Computed values

compound	symmetry	theory	result	experiment
trigonal TaMoCS	P3m1	DFT-PBEsol	mass per unit volume 10.60 g/cm^3; average distance from each atom to its closest neighbor 2.287 Å; unit-cell parameter a 3.047 Å; c-axis length 6.255 Å; average distance from the S site to its 6 nearest neighbors 2.485 Å	-
WAs2	C2/m	DFT-PBEsol	mass per unit volume 11.04 g/cm^3; average distance from each atom to its closest neighbor 2.540 Å; unit-cell parameter a 9.073 Å; unit cell dimension b 3.303 Å; c-axis length 7.673 Å; lattice angle β of the conventional cell 119.2 deg	a = 9.085, b = 3.318, c = 7.69 Å (powder, X-ray diffraction, on the paper's own axes)
β-cristobalite-type germanium(IV) oxide	I-42d	DFT-PBEsol	mass per unit volume 3.594 g/cm^3; unit-cell parameter a 5.078 Å; c-axis length 7.498 Å	GeO2 (phase not stated): density 4.228 g/cm³ (given as specific gravity)
wurtzite zinc monosulfide	-	DFT-PBEsol	mass per unit volume 4.206 g/cm^3; average distance from each atom to its closest neighbor 2.319 Å; unit-cell parameter a 3.783 Å; c-axis length 6.208 Å; average distance from the Zn site to its 4 nearest neighbors 2.320 Å	density 4.09 g/cm³ (wurtzite 2H, X-ray density), a = 3.82, c = 6.26 Å (wurtzite 2H, synthetic)